DFT results

PBE run on Re2TcC (P-3m1) finished: E_form = -0.01 eV atom⁻¹
r2SCAN run on CaAuSn (Imm2) finished: mean atomic volume = 24.0 A^3/atom; vs experimental value: CaAuSn (Pnma): volume = 23.54 Å³/atom (diffraction)
r2SCAN run on Ca₂BN₂F (R3̄m) finished: mean atomic volume = 14.9 A^3/atom; vs experimental value: Ca2BN2F (Pnma): volume = 13.91 Å³/atom (diffraction)
PBE run on HfTiSi (I4/mmm) finished: calculated density = 8.17 g/cm^3, E_coh per atom = 6.14 eV atom⁻¹, N(EF) = 0.92 per eV per atom